Computed values

GeSi7 [Cmm2], at 1.5 GPa
functional: DFT-PBE
remark: without LO-TO splitting
top optical phonon: 524 cm-1

InGaSe2, 2D sheet
functional: PBE+D3(BJ)
remark: without LO-TO splitting
top optical phonon: 270 cm-1

BaSrZnO3 [Imm2]
functional: CHGNet 0.3.0 (machine-learned potential)
remark: without LO-TO splitting
top optical phonon: 426 cm-1

rocksalt AlN, -4.5% biaxial strain in the (110) plane
functional: DFT-PBE
remark: without LO-TO splitting
top optical phonon: 630 cm-1
experimental value: AlN (F-43m): highest zone-centre phonon = 646 cm⁻¹ (film, infrared spectroscopic ellipsometry)

ZrCrN2 [P-6m2]
functional: SevenNet-0 (machine-learned potential)
remark: without LO-TO splitting
top optical phonon: 487 cm-1

Zn2HgSeTe2 [I-4m2]
functional: DFT-PBEsol
remark: without LO-TO splitting
top optical phonon: 191 cm-1

PdTe2, sheet, -1% biaxial strain in its plane
functional: MACE-MPA-0 (machine-learned potential)
remark: without LO-TO splitting
top optical phonon: 214 cm-1

ScGaGe [P63/mmc]
functional: PET-OMAD-S (machine-learned potential)
remark: without LO-TO splitting
top optical phonon: 246 cm-1

Mg2Hg2Se3Te [P3m1]
functional: DFT-PBE
remark: without LO-TO splitting
top optical phonon: 288 cm-1

Pt2NCl [P-4m2], +1.6% biaxial strain in the (001) plane, other dimensions held
functional: PET-OMat-S (machine-learned potential)
remark: without LO-TO splitting
top optical phonon: 684 cm-1

MoSSe [P-6m2]
functional: GFN1-xTB (tight binding)
remark: doubtful: it relaxed to a cell whose proportions differ from the given one's by over 8%; without LO-TO splitting
top optical phonon: 390 cm-1
experimental value: MoSSe (P3m1): highest zone-centre phonon = 442 cm⁻¹ (film, 1 layer, 10 K, Raman)

HfVN2 [P4/mmm]
functional: MACE-MPA-0 (machine-learned potential)
remark: without LO-TO splitting
top optical phonon: 464 cm-1

YLuAl2O6 [I-42m], at 20 GPa
functional: PET-OMat-S (machine-learned potential)
remark: without LO-TO splitting
top optical phonon: 874 cm-1

wurtzite InN [P63mc]
functional: DFT-PBEsol
remark: without LO-TO splitting
top optical phonon: 560 cm-1
experimental value: InN (F-43m): highest zone-centre phonon = 457 cm⁻¹ (film, Raman scattering)

Ga3AlAs4 [P3m1]
functional: DFT-r2SCAN
remark: without LO-TO splitting
top optical phonon: 371 cm-1

Rb2PtC2 [P-3m1]
functional: DFT-PBEsol
remark: without LO-TO splitting
top optical phonon: 1805 cm-1
experimental value: highest zone-centre phonon = 1833 cm⁻¹ (powder, Raman)

L12 Ni3Ge [Pm-3m], on the lattice of Ni3Mn
functional: DFT-PBEsol
remark: without LO-TO splitting
top optical phonon: 310 cm-1

TlGaSeTe [R3m]
functional: PET-OMAD-S+D3(BJ) (machine-learned potential)
remark: without LO-TO splitting
top optical phonon: 242 cm-1

LaFe5 [P6/mmm]
functional: DFT-PBEsol
remark: without LO-TO splitting
top optical phonon: 298 cm-1

Cs3BrI2 [P4/mmm], +1% biaxial strain in the (001) plane
functional: DFT (LDA)
remark: without LO-TO splitting
top optical phonon: 96 cm-1

hexagonal Li3P [P63/mmc]
functional: DFT-r2SCAN
remark: without LO-TO splitting
top optical phonon: 493 cm-1

Sc2InBN4 [P3m1]
functional: PET-OMAD-S (machine-learned potential)
remark: without LO-TO splitting
top optical phonon: 1189 cm-1

Pt2AgIn [P4/mmm]
functional: DFT-PBEsol
remark: without LO-TO splitting
top optical phonon: 187 cm-1

KNaO [F-43m]
functional: PW91
remark: without LO-TO splitting
top optical phonon: 239 cm-1

ThPt2Si2 [I4/mmm]
functional: DFT-PBEsol
remark: without LO-TO splitting
top optical phonon: 428 cm-1

In4PAs3 [Cmm2], +1.2% biaxial strain in the (100) plane
functional: GFN1-xTB (tight binding)
remark: without LO-TO splitting
top optical phonon: 324 cm-1

CoPt2NiSi4 [Pm]
functional: PET-OMat-S (machine-learned potential)
remark: without LO-TO splitting
top optical phonon: 403 cm-1

Al2Cu [P-3m1], -1% biaxial strain in the (0001) plane
functional: DFT (LDA)
remark: without LO-TO splitting
top optical phonon: 352 cm-1

Al4TeSe2S, sheet
functional: PET-OMAD-S+D3(BJ) (machine-learned potential)
remark: without LO-TO splitting
top optical phonon: 455 cm-1

Ga3AlN4 [P3m1], +3% biaxial strain in the (0001) plane
functional: DFT-PBEsol
remark: without LO-TO splitting
top optical phonon: 732 cm-1

LaB2 [I4/mmm]
functional: DFT-PBEsol
remark: without LO-TO splitting
top optical phonon: 1070 cm-1

1T-TiSe2, +1.6% biaxial strain in the (0001) plane, other dimensions held
functional: DFT (LDA)
remark: without LO-TO splitting
top optical phonon: 292 cm-1